Q: What does PET-MAD-S 1.6 (machine-learned potential) give for Ga₅AlNP₅ (space group Cm)?
A: The shear modulus (Hill average) is 53.69 GPa, the Young's modulus (Hill average) is 133.9 GPa, the highest zone-centre vibration of the computed cell is 532.8 cm⁻¹, the Poisson's ratio (Hill average) is 0.247, the Vickers hardness (empirical estimate) is 8.107 GPa and the longitudinal speed of sound in a polycrystal is 6.291 km/s.

Q: What does GGA-PBEsol give for Lu₃Sb₂S (space group P-3m1)?
A: The energy of formation is -1.30 eV per atom.

Task: estimate the MACE-MPA-0 (machine-learned potential) result for Zr₂ZnGa (space group P4/mmm).
Answer: lowest optical phonon at the zone centre (negative if imaginary) 109.7 cm⁻¹

Q: What does HISS give for Fe₂AlSi₂ (space group P-3m1)?
A: The volume is 11.8 Å³ per atom.

Q: What does HSE12 give for Ni2In-type CaH2 (space group P63/mmc) (started as Cmcm)?
A: The calculated band gap is 1.82 eV.

Q: What does BEEF-vdW give for bcc elemental tantalum (+2% uniaxial strain along [001])?
A: The resistivity times mean free path, ρλ (in the basal plane) is 4.290 10⁻¹⁶ Ω m², the resistivity times mean free path, ρλ (along c) is 4.566 10⁻¹⁶ Ω m², the energy relative to the unstrained cell is 2.295 meV/atom and the uniaxial stress, positive in tension is 2.354 GPa.

Task: estimate the GGA-PBEsol result for Ba₂CaB₂SeS₅ (space group Cm).
Answer: energy of formation -1.38 eV per atom

Q: What does r2SCAN+SOC give for Zr₂TaRu₆Sn₃ (space group Cmmm)?
A: The density of states within about 0.4 eV of the Fermi level is 0.482 states/eV per atom.

Q: What does r²SCAN give for SrB₂S₄ (space group Cccm) (remark: without LO-TO splitting)?
A: The top optical phonon is 794 cm⁻¹.

Q: What does r2SCAN+D3(BJ) give for V₄Se₃S₅ (space group Cm)?
A: The density is 4.393 g/cm³, the mean distance to the nearest neighbour is 2.359 Å, the lattice constant a is 11.44 Å, the lattice constant b is 6.575 Å, the lattice constant c is 7.197 Å and the β of the conventional cell is 122.9 °.

Q: What does PBE0 give for YCrF₆ (space group R-3) (-4.5% biaxial strain in the (0001) plane, other dimensions held)?
A: The lowest optical phonon at the zone centre (negative if imaginary) is 82.23 cm⁻¹.

Q: What does HSE06 give for CaCdO₂ (space group R-3m)?
A: The calculated band gap is 3.36 eV.
In experiments on Cd0.5Ca0.5O (alloy, Fm-3m), the optical gap is 2.83 eV.

Task: estimate the r2SCAN+D4+SOC result for Ca₄Cu₃AuGa₂ (space group Cm).
Answer: volume 20.8 Å³ per atom

Q: What does GGA-PBEsol give for Cu₂HgTiSe₄ (space group I-42m)?
A: The volume is 22.7 Å³ per atom.

Task: estimate the PET-MAD-S 1.6 (machine-learned potential) result for FrScO₂ (space group P6₃/mmc).
Answer: elastic constant C44 20.54 GPa, Poisson's ratio (Hill average) 0.328, longitudinal speed of sound in a polycrystal 4.925 km/s, transverse speed of sound in a polycrystal 2.489 km/s and elastic Debye temperature 320.9 K

Task: estimate the GGA-PBEsol result for Ti₂NbRh₃ (space group P4/mmm).
Answer: elastic constant C33 293.0 GPa, elastic constant C44 80.13 GPa, Drude plasma energy (mean over directions) 4.776 eV, Drude plasma energy (in the basal plane) 5.118 eV, Drude plasma energy (along c) 4.004 eV and resistivity times mean free path, ρλ (mean over directions) 8.448 10⁻¹⁶ Ω m²

Task: estimate the HSE06 result for InGa5BAs7 (space group R3m) (-1.5% uniaxial strain along [0001]).
Answer: calculated smallest direct gap 0.155 eV, energy relative to the unstrained cell 2.534 meV/atom and uniaxial stress, positive in tension -2.377 GPa

Q: What does GGA-PBEsol give for kesterite Ag₂ZnSiS₄ (+1.6% uniaxial strain along [110], other dimensions held)?
A: The lowest optical phonon at the zone centre (negative if imaginary) is 33.00 cm⁻¹.

Task: estimate the revTPSS result for CaY₂Au₃ (space group P4/mmm).
Answer: density of states within about 0.4 eV of the Fermi level 0.632 states/eV per atom

Q: What does HSE06 give for Cd₃MgS₂Te₂ (space group R3m)?
A: The calculated smallest direct gap is 0.972 eV.

Q: What does GGA-PBEsol give for AgSn₂Sb (space group R-3m) (remark: without LO-TO splitting)?
A: The top optical phonon is 123 cm⁻¹.

Task: estimate the MS-B86bl result for zinc blende beryllium monoxide (+2% biaxial strain in the (110) plane).
Answer: energy relative to the unstrained cell 8.251 meV/atom and mean in-plane stress, positive in tension 9.540 GPa

Q: What does r²SCAN give for Cs2RbRhF6 (space group R-3) (remark: doubtful)?
A: The static permittivity is 7.3.

Q: What does GGA-PBEsol give for alpha-gallium sesquioxide (space group R-3c) (+2% biaxial strain in the (10-10) plane)?
A: The volume is 10.0 Å³ per atom.
In the lab, unstrained Ga2O3 (C2/m) shows a volume of 10.44 Å³/atom (273 K, diffraction).

Q: What does HSE06 give for MnCo₂Sn₃ (space group Cmmm) (+2% biaxial strain in the (100) plane) (remark: doubtful: it relaxed to a cell whose proportions differ from the given one's by over 8%)?
A: The net moment is 1.22 μB per atom.

Task: estimate the SevenNet-0 (machine-learned potential) result for AuIn₃Sb₂Te₂ (space group P-4m2).
Answer: shear modulus (Hill average) 9.43 GPa, Young's modulus (Hill average) 26.07 GPa, elastic constant C11 52.17 GPa, elastic constant C12 26.66 GPa, elastic constant C13 32.19 GPa and elastic constant C33 45.64 GPa

Task: estimate the SOGGA11 result for Ba2SrLa3N3O3 (space group Cm) (remark: doubtful: it includes the strain energy of another functional's geometry).
Answer: energy of formation -1.57 eV per atom

Q: What does HSE06 give for LaCr2Si2C (space group P4/mmm)?
A: The lowest optical phonon at the zone centre (negative if imaginary) is 169.8 cm⁻¹.

Q: What does r2SCAN+D3(BJ) give for Al₂NP (space group R3m) (-3.6% biaxial strain in the (0001) plane)?
A: The energy relative to the unstrained cell is 32.06 meV/atom and the mean in-plane stress, positive in tension is -9.444 GPa.

Task: estimate the LDA result for NbRhNi (space group P6₃/mmc).
Answer: volume 13.4 Å³ per atom

Task: estimate the HSE06 result for TiAgGa2 (space group P4/mmm).
Answer: energy of formation -0.28 eV per atom

Q: What does AM05 give for V₄RhAu₃ (space group I4/mmm) (on the lattice of Ta4RhAu3)?
A: The net moment is 0.00 μB per atom.